{"formula": "LN-type zinc metatitanate", "case": "+1.5% biaxial strain parallel to (0001)", "lab value": "unstrained ZnTiO3 (R-3): band gap = 3.06 eV", "xc": "LDA", "calculated energy gap [eV]": 2.8}
{"formula": "CaSn₂S₃", "sg": "I4/mmm, #139", "case": "+0.5% [100] uniaxial strain", "xc": "PBEsol", "E_strain [meV atom⁻¹]": 0.136, "σ (uniaxial, tension positive) [GPa]": 0.373}
{"formula": "RuRh₂Pt", "sg": "I4/mmm, #139", "xc": "PBEsol", "elastic Debye temperature θD [K]": 478.8}
{"formula": "In₅P₄Sb", "sg": "Cm, #8", "case": "+3% [100] uniaxial strain", "xc": "PET-OMAD-S+D3(BJ) (machine-learned potential)", "E_strain [meV atom⁻¹]": 6.236, "σ (uniaxial, tension positive) [GPa]": 2.590}
{"formula": "CaCdAgIn", "sg": "F-43m, #216", "xc": "PET-OMAD-S (machine-learned potential)", "formation energy [eV/atom]": -0.3}
{"formula": "LaSn2", "sg": "Fd-3m", "xc": "HSE06", "calculated energy gap [eV]": 0.0}
{"formula": "GaAl3N3P", "sg": "Amm2", "xc": "HSE06", "calculated minimum direct band gap [eV]": 0.383}
{"formula": "Al₄RhNi", "sg": "I422, #97", "xc": "PET-OMat-S (machine-learned potential)", "second-order elastic constant C44 [GPa]": 44.37, "ν_VRH": 0.287}
{"formula": "Al₄S₄TeSe", "sg": "Cm, #8", "case": "-4.5% biaxial strain parallel to (100)", "xc": "r2SCAN+D3(BJ)", "calculated energy gap [eV]": 0.7}
{"formula": "LaY₂C₃O₉F₃", "sg": "Amm2, #38", "xc": "r2SCAN", "highest Gamma-point phonon wavenumber of the calculated cell [cm^-1]": 1489}
{"formula": "AgCuCdSnSe₂S₂", "sg": "P1, #1", "xc": "HSE06", "calculated energy gap [eV]": 1.0}
{"formula": "α-cristobalite GeO2", "sg": "P41212", "case": "+1% biaxial strain in the (110) plane", "lab value": "unstrained GeO2 (P42/mnm): volume = 9.26 Å³/atom (diffraction)", "xc": "r2SCAN", "V/N [Å³/atom]": 15}
{"formula": "HgZn3Te4", "sg": "P-43m", "xc": "B3LYP+SOC", "calculated energy gap [eV]": 1.1}
{"formula": "TiAl3", "sg": "Pm-3m", "case": "at 12 GPa", "xc": "HSE06", "frequency of the lowest Γ-point optical mode (negative values denote imaginary frequencies) [cm^-1]": 306.9}
{"formula": "titanium mononitride", "sg": "P-6m2, #187", "xc": "OFR2", "DOS within ~0.2 eV of EF [states/eV per atom]": 0.526, "avg. Fermi velocity vF [10⁵ m/s]": 2.891, "spin polarisation of the electronic states near the Fermi level [%]": 43.15, "maximum atom-resolved spin moment [μB]": 0.525}
{"formula": "CdZn₃S₃Te", "sg": "P3m1, #156", "case": "+1.5% [1-100] uniaxial strain", "xc": "PBEsol", "remark": "doubtful: the gap is so narrow that the bands may be crossed or inverted", "calculated energy gap [eV]": 0.1}
{"formula": "PbZn3SeTe3", "sg": "Pmm2", "case": "on the lattice of PbCd3SeTe3", "xc": "r2SCAN", "remark": "without LO-TO splitting", "maximum zone-center phonon frequency (no LO-TO splitting) [cm^-1]": 144}
{"formula": "SnMg3SeTe3", "sg": "Pmm2", "xc": "optB88-vdW", "V/N [Å³/atom]": 36}
{"formula": "Mg₃ZnSi₂O₈", "sg": "P-3m1, #164", "xc": "r2SCAN+rVV10", "formation energy [eV/atom]": -2.8}
{"formula": "BaIn₂Ga₂", "sg": "I4/mmm, #139", "case": "at 2 gigapascals", "xc": "HSEsol+SOC", "DOS within ~0.2 eV of EF [states/eV per atom]": 0.186}
{"formula": "Pt₂Se₃Te", "sg": "P3m1, #156", "case": "-2% [1-100] uniaxial strain", "xc": "rVV10", "frequency of the lowest Γ-point optical mode (negative values denote imaginary frequencies) [cm^-1]": 32.10}
{"formula": "SrCdF₄", "sg": "I4₁/a, #88", "xc": "HSE06", "V/N [Å³/atom]": 15}
{"formula": "In3Ga2P5", "sg": "R3m", "xc": "PBEsol", "second-order elastic constant C13 [GPa]": 39.85, "second-order elastic constant C33 [GPa]": 143.8, "second-order elastic constant C44 [GPa]": 33.45, "ν_VRH": 0.276, "hardness (Vickers, empirical estimate) [GPa]": 5.702, "longitudinal wave velocity of the polycrystalline aggregate [km/s]": 5.176}
{"formula": "Pb₂SiGe₃", "sg": "P3m1, #156", "xc": "HSE06", "frequency of the lowest Γ-point optical mode (negative values denote imaginary frequencies) [cm^-1]": 31.40}